Computed values

strontium copper oxide SrCuO2 [P4_2/mmc, no. 131] | HSE06 | magnetic moment 0.00 μB per atom
CoRu2 [P-3m1] | PBEsol (remark: the magnetic order is undecided) | maximum local magnetic moment 1.71 Bohr magnetons | μ_0M_s 0.00 T | magnitude of the spin polarisation P at the Fermi energy 0.00 % | ferromagnetic stabilization energy relative to the lowest competing magnetic order -1 meV per magnetic atom
cerium manganese iron boride CeMnFeB6 [Imm2, no. 44], spin-restricted | r2SCAN | density 6.53 g/cm^3 | crystal binding energy relative to isolated atoms 5.94 eV/atom | N(EF) 0.609 per eV per atom
zinc titanium selenide ZnTi2Se4 [Fd-3m, no. 227] | r2SCAN | average volume per atom 21.9 Å3/atom
iron aluminum germanide FeAlGe2 [Cmmm, no. 65] | r2SCAN | magnetic moment 0.00 μB per atom
VB2O4 [Cc, no. 9] | r2SCAN+U | G-modulus 93 GPa | tensile modulus 236 GPa
RuSr2IO6 [R-3, no. 148] | r2SCAN (remark: the magnetic order is undecided) | maximum local magnetic moment 1.43 Bohr magnetons | μ_0M_s 0.07 T | ferromagnetic stabilization energy relative to the lowest competing magnetic order -96 meV per magnetic atom
ruthenium osmium oxide RuOs2O6 [P4_2/mnm, no. 136], double counting: following, bands: pbesol, kelvin: 600 | PBEsol+DMFT at 600 K with no U on the anions | magnetic-ion share of the DMFT DOS at the gap edge where that share is smaller (0 if gapless or if a wide band sets the gap) 0.00 %
alpha-Mo3Gd2O12 | r2SCAN | average volume per atom 13.8 Å3/atom; vs experimental value: volume 13.74 Å³/atom (300 K, diffraction)
Mn2CoAl3 intermetallic [C2/m, no. 12] | r2SCAN | maximum local magnetic moment 3.09 Bohr magnetons | μ_0M_s 0.00 T | magnitude of the spin polarisation P at the Fermi energy 0.00 % | ferromagnetic stabilization energy relative to the lowest competing magnetic order -44 meV per magnetic atom
vanadium nitride VN [P-62m, no. 189], (11-22) slab | r2SCAN | surface energy per unit area 2.38 J m⁻²
Ga2BeGeN4 [Pna2_1, no. 33] | r2SCAN | magnetic moment 0.00 μB per atom
Ba2AgP2O8 [P2_1/c, no. 14] | HSE06 | computed electronic band gap 1.95 eV
CrFeMnCoN4 [Pmma, no. 51] | r2SCAN | average volume per atom 13.9 Å3/atom
zinc tin selenide ZnSnSe2 [Pmn2_1, no. 31] | r2SCAN+rVV10 | density 5.70 g/cm^3 | energy relative to the most stable decomposition products 15 meV atom⁻¹ | crystal binding energy relative to isolated atoms 3.28 eV/atom
Mn2CoGe [I-4m2] | r2SCAN | average volume per atom 12.4 Å3/atom
lead yttrium zirconium oxide PbY2ZrO6 [C2, no. 5] | r2SCAN | E_f -3.23 eV/atom
NbIn5Al [P-62m] | r2SCAN | E_f -0.04 eV/atom
C-type La2O3, spin-restricted | r2SCAN | E_f -3.68 eV/atom; vs experimental value: La2O3 (P-3m1): formation enthalpy -1792 kJ/mol (powder, 298.15 K, assessed combustion and solution calorimetry)
NiBF6 [P-1, no. 2] | r2SCAN+U | E_f -2.40 eV/atom
Ti2WIn [P4/mmm] | r2SCAN | density 9.41 g/cm^3 | crystal binding energy relative to isolated atoms 5.15 eV/atom | N(EF) 0.601 per eV per atom
BaCsSi2NH6F22 [P1, no. 1] | r2SCAN | average volume per atom 13.8 Å3/atom
W3V3Sr4Ba2O18 [R-3, no. 148] | r2SCANh | computed electronic band gap 1.09 eV
Zn2SiO4 [Imma, no. 74] | r2SCAN | magnetic moment 0.00 μB per atom
SnMn2SiO6 [P-1, no. 2] | r2SCAN+U+rVV10 | E_f -2.31 eV/atom
ScRuMoO6 [P42nm] | r2SCAN | average volume per atom 11.3 Å3/atom
ZnSc2O6Te [P2_1/c, no. 14], spin-restricted | r2SCAN+rVV10 | average volume per atom 12.4 Å3/atom
Bi4TeS5 [P2_1/m, no. 11] | r2SCAN+rVV10 | E_f -0.40 eV/atom
Li2BaSn intermetallic [Pmmn, no. 59], (101) slab | r2SCAN | VBM depth below vacuum 2.94 eV
Ba2GaO3 [P1] | r2SCAN (remark: the magnetic order is undecided) | magnetic moment 0.08 μB per atom
cesium selenide Cs2Se [Fm-3m, no. 225] | r2SCAN | average volume per atom 50.2 Å3/atom
FeCoAl3 intermetallic [P3m1, no. 156] | r2SCAN | average volume per atom 14.1 Å3/atom